{"compound": "WZ InP", "system": "-0.8% strain applied along the [112̄0] axis", "method": "DFT (r2SCAN)", "remark": "without LO-TO splitting", "highest zone-center phonon frequency [cm⁻¹]": 333, "expt.": "unstrained InP (zinc blende, F-43m): highest zone-centre phonon 305 cm⁻¹ (single crystal, 300 K, Raman scattering)"}
{"compound": "MnP-type PtSi", "system": "biaxial ε_∥ = -1.5%, (100) plane", "method": "mBEEF", "density of states within about 0.2 eV of the Fermi level [states/eV per atom]": 0.221, "energy relative to the unstrained cell [meV/atom]": 7.199, "mean in-plane stress, positive in tension [GPa]": -5.332}
{"compound": "Ga3AlSb4", "space_group": "Amm2", "system": "+2.4% uniaxial strain along [001]", "method": "hybrid DFT (HSE06)", "lowest optical phonon at the zone centre (negative if imaginary) [cm⁻¹]": 46.23}
{"compound": "ordered PbSnSe₀.₅Te₁.₅", "space_group": "R3m", "system": "(0001) plane strained biaxially by +1%, remaining dimensions unchanged", "method": "DFT-PBEsol", "calculated smallest direct gap [eV]": 0.186}
{"compound": "ordered MgHfAs₀.₅P₁.₅", "space_group": "Pm", "system": "pressure: 3 GPa", "method": "optB86b-vdW", "calculated band gap [eV]": 0.00}
{"compound": "Ga4AlAs3N2", "space_group": "C2", "system": "at 8 GPa", "method": "hybrid DFT (HSE06)", "calculated smallest direct gap [eV]": 1.687}
{"compound": "Ti₅Ni₃", "space_group": "P4/mmm", "method": "DFT-PBEsol", "lattice constant a [Å]": 2.956, "lattice constant c [Å]": 12.74, "density [g/cm³]": 6.198, "mean distance to the nearest neighbour [Å]": 2.580}
{"compound": "Zn2HfO4", "space_group": "C2/m", "method": "DFT-PBEsol", "lowest optical phonon at the zone centre (negative if imaginary) [cm⁻¹]": 79.17, "mean electronic relative permittivity": 4.258, "long-wavelength refractive index (mean over directions)": 2.064}
{"compound": "Ti₃Zn₂Ga", "space_group": "P4/mmm", "system": "biaxial ε_∥ = +0.75%, (001) plane", "method": "DFT (r2SCAN)", "lowest optical phonon at the zone centre (negative if imaginary) [cm⁻¹]": 107.9}
{"compound": "Ba2CrSbO6", "space_group": "Fm-3m", "system": "+1.5% biaxial strain in the (111) plane", "method": "hybrid DFT (HSE06)", "net magnetic moment [μB per atom]": 0.30}
{"compound": "PdCd2Ga", "space_group": "Fmmm", "method": "DFT (LDA)", "density of states within about 0.4 eV of the Fermi level [states/eV per atom]": 0.336}
{"compound": "Ga₂Al₂NP₃", "space_group": "C2", "method": "DFT-PBEsol", "remark": "without LO-TO splitting", "highest zone-center phonon frequency [cm⁻¹]": 626}